Formula	Space group	experiment	Method	Calculated electronic band gap [eV]
Heusler Ni₂NbGa	-	band gap 0 eV (a metal, no gap)	r²SCAN	0.00
triclinic ZnP₂S₃	P1̄	-	HSE06	1.54
Na3BN2	I4/mmm	-	HSE06	2.20
tetragonal Li₂AuPSe₄	I4̄	-	DD-r²SCANH with spin-orbit coupling	2.44
RbLaSe3	Pmmn	-	HSE06	2.10
tetragonal K₂TlF₃	I4/mmm	-	HSE06	4.01
rhombohedral SnSbTe₂Cl	R3m	-	HSE06	1.22
orthorhombic HfGa	Cmcm	-	r²SCAN	0.00
rhombohedral Na₂PdCl₆ (disodium hexachloropalladate)	R3̄	-	r²SCAN+rVV10	1.72
tetragonal GePoO₄	I4₁/amd	-	HSE06	4.40
triclinic Li₃PH(BH₄)	P1	-	G0W0 with spin-orbit coupling	3.98
hexagonal CsMgI₃ (cesium magnesium triiodide)	P6₃/mmc	band gap 4.8 eV (CsNiCl3 type, approximate value)	G0W0 with spin-orbit coupling	5.30